Crystal  Space group  System  Theory  Remark  Result  experiment
TiTa2W5 intermetallic  I4/mmm, no. 139  -  HSE06  -  mean density of states in a window of roughly ±0.2 eV centred on EF 0.764 states/eV per atom  -
V3Si (vanadium silicide)  Pm-3m, no. 221  -  PBEsol  -  mean density of states in a window of roughly ±0.2 eV centred on EF 1.392 states/eV per atom; mean Fermi speed 1.810 10⁵ m/s; free-carrier plasma energy averaged over all directions 3.927 eV; direction-averaged ρλ 7.830 10⁻¹⁶ Ω m²  V3Si (Pm-3n): plasma energy = 3.4 eV (Drude fit to optical constants)
Pt6CdAg3  Pm  +0.75% biaxial strain in the (010) plane  WC  -  mean density of states in a window of roughly ±0.2 eV centred on EF 0.638 states/eV per atom  -
FeRh3Al2 intermetallic  P4/mmm, no. 123  -1.5% uniaxial strain along [100]  PBEsol  -  mean density of states in a window of roughly ±0.2 eV centred on EF 0.500 states/eV per atom; spin polarisation of the electronic states near the Fermi level -63.54 %; largest single-site spin moment (m_max) 3.157 μ_B; E_strain 1.936 meV per atom; uniaxial normal stress (compression negative) -3.396 GPa  -
SnTi2O (tin titanium oxide)  Cmmm, no. 65  -  OFR2  -  mean density of states in a window of roughly ±0.2 eV centred on EF 0.365 states/eV per atom; mean Fermi speed 3.864 10⁵ m/s  -
La2CuAg intermetallic  R3m, no. 160  -  r2SCAN+rVV10  -  mean density of states in a window of roughly ±0.2 eV centred on EF 1.258 states/eV per atom; mean Fermi speed 1.878 10⁵ m/s  -
WC-type MoP  -  -  r2SCAN+SOC  -  mean density of states in a window of roughly ±0.2 eV centred on EF 0.376 states/eV per atom; mean Fermi speed 6.340 10⁵ m/s  -
CrCoGe (chromium cobalt germanide)  P63/mmc, no. 194  -  HSE06  -  mean density of states in a window of roughly ±0.2 eV centred on EF 0.449 states/eV per atom; spin polarisation of the electronic states near the Fermi level -23.29 %; largest single-site spin moment (m_max) 3.356 μ_B  -
W4GaGe (tungsten gallium germanide)  P4/mmm, no. 123  -  HISS+SOC  -  mean density of states in a window of roughly ±0.2 eV centred on EF 0.576 states/eV per atom  -
LiAg2Ge (lithium silver germanide)  Fm-3m, no. 225  -  WC  -  mean density of states in a window of roughly ±0.2 eV centred on EF 0.250 states/eV per atom; mean Fermi speed 10.02 10⁵ m/s  -
ordered LaAs0.5Sb0.5  P4/mmm, no. 123  -  HSE06  -  mean density of states in a window of roughly ±0.2 eV centred on EF 0.053 states/eV per atom; isotropic shear modulus μ (Hill approximation) 38.55 GPa; VRH Young's modulus 95.70 GPa; second-order elastic constant C11 109.8 GPa; second-order elastic constant C12 55.28 GPa; second-order elastic constant C13 19.44 GPa  -
V2Cu3Zn intermetallic  P4/mmm, no. 123  -  HSE06  -  mean density of states in a window of roughly ±0.2 eV centred on EF 0.590 states/eV per atom  -
RhCu  R-3m  on the lattice of PtCu  BEEF-vdW  doubtful: the cells may be in different spin or electronic states, so their differences needn't come from the stated change  mean density of states in a window of roughly ±0.2 eV centred on EF 1.373 states/eV per atom; mean Fermi speed 3.309 10⁵ m/s; free-carrier plasma energy averaged over all directions 6.307 eV; in-plane Drude plasma frequency 6.799 eV; intraband plasma frequency ωp (E ∥ c) 5.183 eV; direction-averaged ρλ 5.791 10⁻¹⁶ Ω m²  -
MoPt2Ag  P4/mmm  -  OFR2  -  mean density of states in a window of roughly ±0.2 eV centred on EF 0.551 states/eV per atom; mean Fermi speed 5.236 10⁵ m/s  -
YAg2In4  P4/mmm  on the lattice of ScAg2In4  HISS  -  mean density of states in a window of roughly ±0.2 eV centred on EF 0.322 states/eV per atom  -
Mg2AuNi  P4/mmm  -  rMS-RPBEl  -  mean density of states in a window of roughly ±0.2 eV centred on EF 0.477 states/eV per atom; mean Fermi speed 6.791 10⁵ m/s  -
PrIrPt intermetallic  Imma, no. 74  -3% uniaxial strain along [100]  vdW-DF-cx+U+SOC  -  mean density of states in a window of roughly ±0.2 eV centred on EF 0.627 states/eV per atom; largest single-site spin moment (m_max) 1.899 μ_B; highest atom-resolved orbital moment mL in absolute value 2.013 μ_B  -
Ti2Pt2NiCuAl2  P-4m2, no. 115  -3% uniaxial strain along [001], other dimensions held  HSEsol  -  mean density of states in a window of roughly ±0.2 eV centred on EF 0.364 states/eV per atom; E_strain 8.844 meV per atom; uniaxial normal stress (compression negative) -6.835 GPa  -
PtNi2Co3 intermetallic  P4/mmm, no. 123  on the lattice of PtNi2Al3  PBEsol  -  mean density of states in a window of roughly ±0.2 eV centred on EF 1.660 states/eV per atom; spin polarisation of the electronic states near the Fermi level -80.64 %; largest single-site spin moment (m_max) 1.939 μ_B  -
ZrTaHf2  Fm-3m  -  TM  -  mean density of states in a window of roughly ±0.2 eV centred on EF 1.806 states/eV per atom; mean Fermi speed 3.397 10⁵ m/s  -
Ru4NiPdAl4 intermetallic  Amm2, no. 38  -  r²SCAN  -  mean density of states in a window of roughly ±0.2 eV centred on EF 1.009 states/eV per atom  -
Zr2Fe2Al intermetallic  Immm, no. 71  -3% uniaxial strain along [100]  PBEsol  -  mean density of states in a window of roughly ±0.2 eV centred on EF 0.783 states/eV per atom; E_strain 5.615 meV per atom; uniaxial normal stress (compression negative) -3.615 GPa  -
MoSi2-type Au2Al  I4/mmm, no. 139  -  HSE06  -  mean density of states in a window of roughly ±0.2 eV centred on EF 0.197 states/eV per atom; mean Fermi speed 13.36 10⁵ m/s  -
MoTeS4  P2/m, no. 10  -  r2SCAN+rVV10  -  mean density of states in a window of roughly ±0.2 eV centred on EF 0.175 states/eV per atom; spin polarisation of the electronic states near the Fermi level 99.72 %; largest single-site spin moment (m_max) 1.752 μ_B  -